crystal & symmetry & case & functional & average volume per atom [Å³ per atom] & expt. \\
\hline
SrMgO2 & P4/mmm & - & DFT-PBEsol & 13.9 & - \\
CrB-type nickel monoboride & - & under an applied pressure of 6 GPa & PET-OMat-S (machine-learned potential) & 7.8 & NiB (Cmcm) at ambient pressure: volume = 8.02 Å³/atom (diffraction) \\
hexagonal indium(III) nitride & - & +3.6% equibiaxial strain in (0001) & DFT-PBEsol & 16.0 & unstrained InN (P63mc): volume = 15.39 Å³/atom (diffraction) \\
gamma′-TaCo3 & - & uniaxial [001] strain of +1% & PET-OMat-S (machine-learned potential) & 12.0 & unstrained TaCo3 (Pm-3m): volume = 12.36 Å³/atom (diffraction) \\
LaZn & Pm-3m & -0.5% equibiaxial strain in (110) & DFT-PBEsol & 24.9 & unstrained LaZn (Pm-3m): volume = 26.37 Å³/atom (diffraction) \\
Nb2Hf2C3 & I4/mmm & - & DFT (r2SCAN) & 13.4 & - \\
Cu3LaAl2O6 & C2/m & - & DFT (r2SCAN) & 12.1 & - \\
Sr (strontium) & Fm-3m & - & DFT (LDA) & 48.5 & volume = 56.32 Å³/atom (diffraction) \\
3C-carborundum & - & under an applied pressure of 8 GPa & DFT (r2SCAN) & 10.0 & SiC (F-43m) at ambient pressure: volume = 10.35 Å³/atom (diffraction) \\
BAl2As3 & P3m1 & - & DFT-PBEsol & 19.8 & - \\
ordered Ga0.5Al0.5N & P3m1 & +1% equibiaxial strain in (11-20) & PBE+D3 & 11.2 & - \\
Sr2PbO3 & Immm & - & DFT (r2SCAN) & 17.5 & - \\
VCl2 (vanadium dichloride) & Fm-3m & - & PET-OMat-S (machine-learned potential) & 20.2 & - \\
D022 niobium trialuminide & - & - & PET-OMAD-S (machine-learned potential) & 15.7 & - \\
AgAlSi & P4/nmm & - & DFT (r2SCAN) & 17.6 & - \\
ordered In0.5Ga0.5P & P3m1 & uniaxial [0001] strain of +3.6% & DFT-PBEsol & 23.1 & - \\
YScAl2N4 & P4mm & - & DFT (LDA) & 10.7 & - \\
stishovite (silicon dioxide) & P42/mnm & - & DFT (LDA) & 7.7 & volume = 7.77 Å³/atom (diffraction) \\
sphalerite (zinc(II) sulfide) & - & uniaxial [111] strain of -2.4% & PBE+D3(BJ) & 19.6 & unstrained ZnS (F-43m): volume = 19.78 Å³/atom (diffraction) \\
Ga2YN3 & I-4m2 & - & DFT (LDA) & 13.1 & - \\
L12 Pt3Sn & - & under an applied pressure of 12 GPa & optB88-vdW & 16.2 & Pt3Sn (Pm-3m) at ambient pressure: volume = 16.00 Å³/atom (diffraction) \\
half-Heusler LiAlSi & - & +2% equibiaxial strain in (110) & DFT-PBEsol & 17.8 & unstrained LiAlSi (F-43m): volume = 17.38 Å³/atom (diffraction) \\
δ-TiH2 & Fm-3m & - & DFT-PBE & 7.2 & volume = 7.42 Å³/atom (diffraction) \\
HfZr2N3 & I4/mmm & - & PET-OMAD-S (machine-learned potential) & 11.6 & - \\
Heusler LuPd2In & Fm-3m & - & DFT-PBEsol & 18.1 & - \\
YGaN2 & P3m1 & - & DFT-PBEsol & 14.6 & - \\
AlBAs2 & P-4m2 & - & DFT-PBEsol & 18.0 & - \\
Hf2TiC2N & P-3m1 & - & DFT-PBEsol & 11.2 & - \\
WNbC2 & Imm2 & - & DFT-PBE & 11.0 & - \\
fcc elemental silver & - & under an applied pressure of 6 GPa & DFT (r2SCAN) & 16.5 & Ag (Fm-3m) at ambient pressure: volume = 16.87 Å³/atom (diffraction) \\
scheelite-type barium molybdate(VI) & - & under an applied pressure of 3 GPa & DFT (LDA) & 15.1 & BaMoO4 (I41/a) at ambient pressure: volume = 16.67 Å³/atom (298 K, diffraction) \\
HfAlCN & P3m1 & - & r2SCAN+D3(BJ)-ATM & 11.1 & - \\